Simulation summary

* C28H16N2 (C2/c, #15), pressure: 6 GPa: r²SCAN+D3(BJ) volume 8.0 Å³/atom [observed: C28H16N2 (C2/c) at ambient pressure: volume = 10.38 Å³/atom (190 K, diffraction)]
* C2Cl3N (Cmc21, #36), pressure: 3 GPa: HSE06+D3 calculated smallest direct gap 6.019 eV, hole mass (harmonic mean over directions) 1.762 m_e
* ScTa2Ga4 (I4/mmm, #139), +1.5% (001) biaxial strain: DFT (r2SCAN) strain normal to the (001) plane -0.749 %
* NaBe2Zn2P3 (R3m), R3m order with 50% unlike pairs: DFT (PBEsol) median energy of the optical transitions 4.191 eV, energy relative to the R-3m order with 67% unlike pairs -14.28 meV/atom
* Sc4Te3S4 (C2/m, #12): PET-OMat-S (machine-learned potential) shear modulus (Hill average) 20.64 GPa, Young's modulus (Hill average) 54.82 GPa, Poisson's ratio (Hill average) 0.328, longitudinal speed of sound in a polycrystal 4.304 km/s, transverse speed of sound in a polycrystal 2.177 km/s, elastic Debye temperature 252.1 K
* TiRuIr2Si5 (P3m1): DFT (r2SCAN) reflectance at 589 nm 45.31 %, refractive index at 589 nm 2.840, extinction coefficient at 589 nm 2.455, refractive index at 193 nm 2.604, extinction coefficient at 193 nm 2.319
* Cs2Li2RhO4 (Immm, #71), +3% (001) biaxial strain: hybrid DFT (HSE06) magnetic moment 0.11 μB/atom
* CH4N2Te (P4/nmm, #129): RS-DDH calculated band gap 4.67 eV
* Y3Co2Si3 (C2/m, #12): DFT (r2SCAN) calculated band gap 0.00 eV
* Cs2Rb2KCuBi2 (R-3m, #166): DFT (PBEsol) volume 41.5 Å³/atom
* LaCoSiP (P4/nmm, #129), lattice fixed to that of LaIrSiP: hybrid DFT (HSE06) calculated band gap 0.00 eV
* HoAs2O4Cl (P4/mmm, #123): DFT (PBEsol) magnetic moment 0.50 μB/atom
* ScNbF8 (Amm2): PET-MAD-S 1.6+D3(BJ) (machine-learned potential) formation energy -3.65 eV/atom
* Heusler FeCo2Ge, -1% (001) biaxial strain: mBEEF density of states within about 0.2 eV of the Fermi level 0.180 states/eV per atom, mean Fermi velocity 8.485 10⁵ m/s, spin polarisation near the Fermi level 66.27 %, largest spin moment on one atom 3.079 μB, energy relative to the unstrained cell 1.556 meV/atom, mean in-plane stress, positive in tension -2.481 GPa
* PbCdSTe (R3m, #160), -1.5% (0001) biaxial strain: DFT (r2SCAN) energy relative to the unstrained cell 3.677 meV/atom, mean in-plane stress, positive in tension -1.378 GPa
* Ta4Pd (I4/m): BEEF-vdW lowest optical phonon at the zone centre (negative if imaginary) 115.4 cm⁻¹
* Ir8Li3MgGe4 (I4/mmm): PET-OMAD-S (machine-learned potential) elastic constant C44 79.19 GPa, Poisson's ratio (Hill average) 0.294, longitudinal speed of sound in a polycrystal 4.517 km/s, transverse speed of sound in a polycrystal 2.439 km/s, elastic Debye temperature 342.9 K
* Rb2CaMgAs2 (P-4m2): vdW-DF3-opt2 electron effective mass 0.15 m_e
* Xe (Im-3m, #229): SCAN+rVV10 volume 58.3 Å³/atom
* Mn4RhPt (F-43m, #216): SCAN (remark: not the ground state) density of states within about 0.2 eV of the Fermi level 0.848 states/eV per atom, spin polarisation near the Fermi level 31.33 %, largest spin moment on one atom 1.480 μB
* ordered Zr1.5Ti1.5CN2 (Pmm2, #25), ε_[010] = +2.4%, uniaxial: DFT (r2SCAN) density of states within about 0.4 eV of the Fermi level 0.340 states/eV per atom, energy relative to the unstrained cell 8.859 meV/atom, uniaxial stress, positive in tension 10.27 GPa
* Ag2InGaGeO6 (C2, #5): DFT (PBEsol) volume 13.6 Å³/atom
* Rb2HgSnSe4 (I-42m, #121): SevenNet-l3i5 (machine-learned potential) bulk modulus 15 GPa
* KMn2F7 (Cmmm, #65): DFT (PBEsol) magnetic moment 0.80 μB/atom
* BiO2 (I41/amd): DFT (LDA) volume 17.3 Å³/atom [observed: BiO2 (P21/m): volume = 23.80 Å³/atom (298 K, diffraction)]
* Ba2C2Br (C2/c, #15), lattice fixed to that of Ba2C2I: SG4 density of states within about 0.2 eV of the Fermi level 0.472 states/eV per atom
* RbPuCO5 (P63/mmc): DFT (PBEsol) lowest optical phonon at the zone centre (negative if imaginary) 39.53 cm⁻¹
* cubic perovskite CsCdF3: r²SCAN+rVV10 (remark: doubtful) hole mass (harmonic mean over directions) 1.060 m_e
* Mg2In4AlZnSn4 (I222, #23), -0.5% (010) biaxial strain: DFT (r2SCAN) (remark: doubtful) density of states within about 0.4 eV of the Fermi level 0.335 states/eV per atom
* Lu5FeAg4 (P4/mmm, #123): MACE-MPA-0 (machine-learned potential) volume 21.9 Å³/atom
* wurtzite AlN, strained +4.5% in shear between [1-100] and [11-20]: MEAM (force field) energy relative to the unstrained cell 3.597 meV/atom, shear stress 2.327 GPa
* ordered ZnSe0.75S0.25 (P-43m, #215): SevenNet-0 (machine-learned potential) formation energy -0.74 eV/atom